Calculated properties

Sr2Fe2OS2F2 (space group I4/mmm, tetragonal) by DFT (r2SCAN) => lattice constant a 4.018 Å, lattice constant c 18.05 Å, ρ_calc 4.617 g/cm^3, mean nearest-neighbour distance 2.347 Å [observed: a = 4.036, c = 17.991 Å (tetragonal layered oxychalcogenide, 300 K, neutron powder diffraction)]